DFT results

Mo4Si7 (P-4c2) / r²SCAN / current spin polarisation (positive for majority spin): 0.00 % / minimum plasma frequency over all directions: 1.46 eV / maximum plasma frequency over all directions: 2.45 eV / ρλ product: 27.1 10⁻¹⁶ Ω m² / product of bulk resistivity and mean free path along the most favourable axis: 20.6 10⁻¹⁶ Ω m² / ρλ along the worst axis: 72.6 10⁻¹⁶ Ω m²
SiSe2 (I-42d) / r²SCAN+rVV10 / V/N: 25.6 Å³ per atom; vs experiment: SiSe2 (Ibam): volume 28.28 Å³/atom (diffraction)
Zn8Ta7O24(NSO3) (Pm) / r²SCANh / V/N: 13.1 Å³ per atom
AcFe9Si4 (P63/mmc) / r²SCAN (remark: the magnetic order is undecided) / maximum local magnetic moment: 2.73 μ_B / saturation magnetic polarisation J_s: 1.17 T / modulus of the electron spin polarization P(E_F): 37 % / energy gain of the FM state over the most stable alternative spin configuration: 2 meV per magnetic atom
CsTbTeCl2 (Pnma), (101) surface, against: Si / HSE06, as a correction to r²SCAN+rVV10 (remark: 4f levels left out) / HSE06 ionization potential: 4.93 eV / depth of the HSE06 conduction band minimum below the vacuum level: 2.35 eV
Mg4Ni3Ga2O10 (C2) / HSE06 / maximum local magnetic moment: 1.71 μ_B / saturation magnetic polarisation J_s: 0.00 T / energy gain of the FM state over the most stable alternative spin configuration: -1.6 meV per magnetic atom
NaTi9Ta4NS25 (P3) / r²SCAN / shear modulus: 17 GPa / tensile modulus: 41 GPa
Rh2FeIn (Fm-3m), elements: metals / r²SCAN / lowest antisite pair formation energy: 0.20 eV